Mo1 Se1 Te1 in Pm was studied in LDA (remark: doubtful: it includes the strain energy of another functional's geometry), where its formation energy equals -0.5 eV per atom.

Within SevenNet-0 (machine-learned potential), Li1 Na3 O12 Ta4 in R32 is found to have a formation energy of -2.7 eV per atom.

Within PBEsol, Bi2 Se3 in Pnma is found to have a formation energy of -0.4 eV per atom. Measurements on Bi2 Se3 (R-3m) find a formation enthalpy of -139.95 kJ/mol.

Bi1 Ni6 Sb1 Sn2 in Pmm2 was studied in PBEsol, where its formation energy equals -0.1 eV per atom.

B2 Pb1 V5 in I4/mcm was studied in LAK (remark: doubtful: it includes the strain energy of another functional's geometry), where its formation energy equals -0.2 eV per atom.

Within MACE-MPA-0 (machine-learned potential), Ag8 Cl10 Li1 Na1 in P-1 is found to have a formation energy of -0.8 eV per atom.

Hf2MoWFe8 in P3m1 was studied in PET-OMat-S (machine-learned potential), where its formation energy equals -0.1 eV per atom.

Al1 Co1 Cu1 Ti1 in P4mm was studied in PBEsol, where its formation energy equals -0.4 eV per atom.

Within PBE, Al4 La1 O12 Y3 in Im-3m is found to have a formation energy of -3.2 eV per atom.

Al1 Cu1 in P-6m2 was studied in PET-MAD-S 1.6 (machine-learned potential), where its formation energy equals -0.1 eV per atom. In experiments on Al1 Cu1 (C2/m), the formation enthalpy is -9.8 kcal/mol (298 K).

Ni1 Pd1 Pt6 Si8 in Cm was studied in PBEsol, where its formation energy equals -0.7 eV per atom.

Within PBE, Al1 As2 Sc1 in R-3m is found to have a formation energy of -0.7 eV per atom.

Within PBE+D3(BJ), Au3 Bi2 Cu1 In2 Sn1 in P3m1 is found to have a formation energy of 0.0 eV per atom.

Within LDA, Ga4S3Te3 in Cm (remark: doubtful: it includes the strain energy of another functional's geometry) is found to have a formation energy of -0.3 eV per atom.

Cu5 S4 Te2 Zn1 in P3m1 was studied in PBE+D4 (remark: doubtful: it includes the strain energy of another functional's geometry), where its formation energy equals -0.2 eV per atom.

Ga2AlBN2P2 in Pm was studied in SCAN (remark: doubtful: it includes the strain energy of another functional's geometry), where its formation energy equals -0.4 eV per atom.

Within PBE+D4, Hg2SeTe in Pmc21 (remark: doubtful: it includes the strain energy of another functional's geometry) is found to have a formation energy of -0.1 eV per atom.

Within vdW-DF-C09, Cl1 Y1 in R-3m is found to have a formation energy of -1.7 eV per atom.

Within SevenNet-l3i5 (machine-learned potential), As1 Bi2 Sb1 Se1 Te5 in Pm (remark: doubtful: it includes the strain energy of another functional's geometry) is found to have a formation energy of -0.2 eV per atom.

Cl2 K1 Na1 in R-3m was studied in r2SCAN (remark: doubtful: it includes the strain energy of another functional's geometry), where its formation energy equals -2.1 eV per atom.

C2 Ta1 V1 in P-6 was studied in LDA, where its formation energy equals 0.0 eV per atom.

Within r2SCAN, Re1 S1 Te1 in F-43m (remark: doubtful: it includes the strain energy of another functional's geometry) is found to have a formation energy of -0.4 eV per atom.

Within PBEsol, a 2D sheet of Hf1 S2 Se1 Te1 Zr1 is found to have a formation energy of -1.3 eV per atom.

Within PBE+D3(BJ), a 2D sheet of Nb1 S1 Se1 in P-3m1 (1L) is found to have a formation energy of -0.9 eV per atom.

Ca1 I8 Pb3 in P-3m1 was studied in LDA (remark: doubtful: it includes the strain energy of another functional's geometry), where its formation energy equals -1.2 eV per atom.

Li1 O3 Ta1 in R-3c was studied in MACE-MPA-0 (machine-learned potential), where its formation energy equals -2.9 eV per atom. Measurements on Li1 O3 Ta1 (rhombohedral, R3c) find a formation enthalpy of -1416 kJ/mol (powder, 298 K, oxide melt solution calorimetry with thermochemical cycle).

2H-InAs was studied in SevenNet-l3i5 (machine-learned potential), where its formation energy equals -0.2 eV per atom. Experimentally, InAs (F-43m) has a formation enthalpy of -58.6 kJ/mol (298 K).

Within PET-MAD-S 1.6+D3(BJ) (machine-learned potential), Ba1 Cl2 F2 Sr1 in Imma is found to have a formation energy of -3.7 eV per atom.

Co12 Ir3 Pd1 in P-6m2 was studied in SevenNet-l3i5 (machine-learned potential), where its formation energy equals 0.0 eV per atom.

CdI2-type VTe2 was studied in rev-vdW-DF2, where its formation energy equals -0.3 eV per atom.

ZnCdSn2O6 in R3 was studied in r2SCAN, where its formation energy equals -1.7 eV per atom.

TaWS2Te2 in Cm was studied in vdW-DF-cx, where its formation energy equals -0.6 eV per atom.